PBEsol gives Li2AgBi (space group F-43m) a volume of 19.0 Å³ per atom. Experiment gives it a volume of 19.10 Å³/atom (diffraction). PBE predicts that orthorhombic Ga4AlPN4 (space group #44) has a calculated bandgap of 0.00 eV.